DFT results

Q: What does RPBE give for RbCuZrS3 in Cmcm?
A: The unit-cell parameter a is 3.829 Å, the unit-cell edge length b is 15.378 Å and the c-axis lattice parameter is 9.954 Å.
Experiment gives it a = 3.76 Å (single crystal, 293 K, single-crystal X-ray diffraction, on the paper's own axes).

Q: What does vdW-DF3-opt2 give for Ru3Sn7 in Im-3m?
A: The unit-cell parameter a is 9.413 Å.
In experiments on it, a = 9.353 Å (293 K, diffraction).

Task: estimate the r2SCAN+rVV10 result for RbSb in P212121.
Answer: unit-cell parameter a 7.188 Å, unit-cell edge length b 7.288 Å and c-axis lattice parameter 12.781 Å
Experimentally, RbSb (P212121) has a = 7.197, b = 7.315, c = 12.815 Å (diffraction, on the paper's own axes).

Task: estimate the vdW-DF3-opt2 result for V5Ge3 in I4/mcm.
Answer: unit-cell parameter a 9.515 Å and c-axis lattice parameter 4.805 Å
Measurements on it find a = 9.55, c = 4.83 Å (W5Si3 type).

Q: What does HSE06 give for Cs2Ag2TiS4 in P42/mcm?
A: The unit-cell parameter a is 6.098 Å and the c-axis lattice parameter is 13.867 Å.
In experiments on it, a = 6.024, c = 13.566 Å (153 K, X-ray diffraction).

Q: What does r2SCANh give for spinel CdCr2O4 in Fd-3m?
A: The unit-cell parameter a is 8.591 Å.
In the lab, it shows a = 8.58 Å (spinel).

Q: What does revPBE give for Zr5Pb3 in P63/mcm?
A: The unit-cell parameter a is 8.701 Å and the c-axis lattice parameter is 5.908 Å.
In experiments on it, a = 8.53 Å (Mn5Si3 type).

Q: What does MS2 give for BeAlSiO4(OH) in P21/c?
A: The unit-cell parameter a is 4.628 Å, the unit-cell edge length b is 14.316 Å, the c-axis lattice parameter is 4.775 Å and the beta is 100.24 degrees.
Measurements on BeAlSiO4(OH) (P21/c) find c = 4.633 Å (euclase, monoclinic, single crystal, 300 K, P21/a setting, single-crystal XRD, on the paper's own axes).

Q: What does r2SCAN0 give for Ba3ThSe7 in Imm2?
A: The unit-cell parameter a is 5.842 Å, the unit-cell edge length b is 12.546 Å and the c-axis lattice parameter is 9.594 Å.

Task: estimate the optB86b-vdW result for Ti3SiC2 in P63/mmc.
Answer: unit-cell parameter a 3.062 Å and c-axis lattice parameter 17.643 Å
When it is measured, a = 3.068, c = 17.67 Å (Ti3SiC2 type).

Q: What does vdW-DF3-opt2 give for monoclinic HfO2 in P21/c?
A: The unit-cell parameter a is 5.109 Å, the unit-cell edge length b is 5.199 Å, the c-axis lattice parameter is 5.280 Å and the beta is 99.41 degrees.
As measured, it has a = 5.116, b = 5.172, c = 5.295 Å (on the paper's own axes).

Task: estimate the vdW-DF2 result for cubic NaClO3.
Answer: unit-cell parameter a 6.635 Å
Experimentally, it has a = 6.55 Å (NaClO3 type).